When TaTi2W3 (P4/mmm) is calculated with HSE06, the volume is 16 Å³ per atom. We ran PET-MAD-S 1.6 (machine-learned potential) on NaLiGeF6 (P312) and found that its shear modulus (Hill average) is 23.20 GPa, its Young's modulus (Hill average) is 58.09 GPa, its elastic constant C11 is 83.32 GPa, its elastic constant C12 is 29.55 GPa, its elastic constant C13 is 21.34 GPa and its elastic constant C33 is 52.06 GPa. We ran r2SCAN+D3(BJ)-ATM on Hf2TaSe4Te2 (P3m1) (-1% uniaxial strain along [1-100]) and found that its volume is 26 Å³ per atom. When ilmenite-type LiNbO3 (R-3) is calculated with r2SCAN, the formation energy is -2.8 eV per atom. In experiments on LiNbO3 (rhombohedral, R3c), the formation enthalpy is -2.782 eV/atom (powder, 298 K, oxide melt solution calorimetry with thermochemical cycle). We ran PBEsol on Ce2TiAlO6 (R-3) and found that its formation energy is -3.2 eV per atom. When Zr4S7Te (R3m) is calculated with HSE06, the elastic Debye temperature is 297.8 K. We ran HISS+SOC on Ta2Ti2GeSi (P4mm) and found that its density of states within about 0.2 eV of the Fermi level is 0.362 states/eV per atom. When ScTlSnBr6 (P312) is calculated with r2SCAN, the lattice constant a is 7.358 Å, the lattice constant c is 6.978 Å, the density is 4.301 g/cm³, the mean distance to the nearest neighbour is 2.772 Å, the shortest distance from Sc to its first shell of neighbours is 2.666 Å and the longest distance from Sc to its first shell of neighbours is 2.666 Å. When MgZn5S3Se3 (P3m1) is calculated with r2SCAN, the density is 4.375 g/cm³, the mean distance to the nearest neighbour is 2.386 Å, the lattice constant a is 3.941 Å, the lattice constant c is 19.31 Å and the mean distance from the Mg site to its 4 nearest neighbours is 2.431 Å. We ran PET-OMat-S (machine-learned potential) on InAlPAs (Pmc2_1) and found that its volume is 25 Å³ per atom. We ran PBEsol on TaNb2Rh3 (P4/mmm) and found that its bulk modulus is 249 GPa. We ran optB88-vdW on Ir2NiAg2 (R-3m) and found that its calculated band gap is 0.0 eV.